DFT results

| crystal | symmetry | system | method | remark | top zone-centre optical mode [cm-1] | experiment |
|---|---|---|---|---|---|---|
| In3Ga2P3As2 | R3m | - | DFT-PBEsol | without LO-TO splitting | 354 | - |
| chalcopyrite silver aluminium diselenide | - | at 0.5 GPa | DFT-r2SCAN | without LO-TO splitting | 364 | - |
| La2ZrTaGe2 | Immm | - | DFT-PBEsol | without LO-TO splitting | 208 | - |
| WMoSn | I4/mmm | +1% biaxial strain in the (001) plane | DFT-r2SCAN | without LO-TO splitting | 250 | - |
| kesterite-type CZGeS | - | +3% biaxial strain in the (110) plane | DFT-HSE06 | without LO-TO splitting | 370 | - |
| MgZn₃Se₂Te₂ | P3m1 | -3.6% biaxial strain in the (0001) plane | SevenNet-0 (machine-learned potential) | without LO-TO splitting | 294 | - |
| FeSi | Pm-3m | +2% biaxial strain in the (110) plane | CHGNet 0.3.0 (machine-learned potential) | without LO-TO splitting | 145 | unstrained FeSi (cubic B20, P213): highest zone-centre phonon 454 cm⁻¹ (single crystal, 4 K, far-infrared reflectivity) |
| Ba₄LiZn | P4/mmm | - | DFT-HSE06 | without LO-TO splitting | 225 | - |